Simulation summary

N3 Ta2 Zr1 (P6$_3$/mmc, hexagonal), lattice fixed to that of Ta$_2$NbN$_3$ by r2SCAN => density of states within about 0.4 eV of the Fermi level 0.326 states/eV per atom
Be1 Cd3 Mg2 Te6 (P3m1, trigonal) by PET-OMat-S (machine-learned potential) => volume 33.5 Å³/atom
Ag1 Ca2 N1 Rh1 (P4/mmm, tetragonal) by SG4 => density of states within about 0.2 eV of the Fermi level 0.420 states/eV per atom
As1 O4 P1 (Cmcm, orthorhombic) by r2SCAN => electron effective mass 1.34 m_e
Ni1 P1 Te1 (P3m1, trigonal) by BEEF-vdW => formation energy -0.05 eV/atom
TaWMo2C4 (Pmm2) by PBEsol => formation energy -0.24 eV/atom
Pb1 Si1 Sn2 (P-6m2, hexagonal) by HSE12s (remark: without LO-TO splitting) => highest zone-center phonon 421 cm-1
Al1 Ba2 Ga1 In2 Zn4 (Amm2, orthorhombic) by AM05 => calculated band gap 0.00 eV
C15b CaMgNi$_4$ by PET-OMat-S (machine-learned potential) => formation energy -0.20 eV/atom
Zn4SSe3 (P3m1) by HSE06 => calculated band gap 2.45 eV
orthorhombic CrB, shear strain of +2.25% between the [001] and [010] directions by PBEsol+DMFT => largest lasting moment of a d shell in the paramagnet 0.199 μB, largest instantaneous moment of a d shell 1.870 μB, mass enhancement of the quasiparticles 1.252
inverse perovskite Sc$_3$InN, [111] axis strained uniaxially by -2% by PBEsol => volume 17.0 Å³/atom [observed: unstrained Sc3InN (Pm-3m): volume 17.60 Å³/atom (diffraction)]